Computed values

HSE06 gives NbSn4S8Se2 [P3m1] (remark: doubtful: it includes the strain energy of another functional's geometry) an E_f of -0.50 eV/atom. r2SCAN+rVV10 predicts that MoB [I41/amd] has an atomic volume of 10.2 Å³/atom. Experiment gives MoB (I41/amd) a volume of 10.23 Å³/atom (diffraction). PET-OMat-S (machine-learned potential) gives hexagonal niobium disilicide (biaxial ε_∥ = +3%, (10-10) plane) a ΔE vs. the undeformed cell of 30.87 meV per atom and an average in-plane stress (σ_xx + σ_yy)/2 (tensile > 0) of 10.60 GPa. r²SCAN predicts that C4H14I2CoN2O6 [P2_1/c, no. 14] has an E_f of -0.70 eV/atom. mTASK gives CuFeBr2I2 [P1, no. 1] a highest spin magnetic moment among all atomic sites of 3.946 Bohr magnetons. WC gives KLaRu2O6 [P4/mmm, no. 123] a calculated energy gap of 0.00 eV. LDA gives MoPt3Si2 [P4/mmm, no. 123] a calculated energy gap of 0.00 eV. MACE-MPA-0 (machine-learned potential) predicts that Au2Pt7 [P-31m] (on the lattice of Ru2Pt7) has a G_Hill of 67.48 GPa, an aggregate Young's modulus Y (VRH) of 188.3 GPa, an elastic constant C11 of 412.9 GPa, an elastic constant C12 of 258.9 GPa, an elastic constant C13 of 235.4 GPa and an elastic constant C33 of 414.8 GPa. HISS predicts that Pt6Pd5Si [Cmmm, no. 65] (constrained to the Pt6Ni5Si lattice) has a calculated energy gap of 0.00 eV. HSE12s predicts that rhombohedral lanthanum aluminate has a calculated direct gap E_g,dir of 5.628 eV and a median of the energy distribution of optical transitions of 10.98 eV. When it is measured, the band gap is 5.6 eV (perovskite). v2-sregTM gives iron selenide (FeSe) [P6_3/mmc, no. 194] a net magnetization of 1.02 Bohr magnetons per atom. MACE-MPA-0 (machine-learned potential) gives CrNi5P [P4/mmm] (remark: without LO-TO splitting) a highest optical phonon frequency at Γ of 372 1/cm.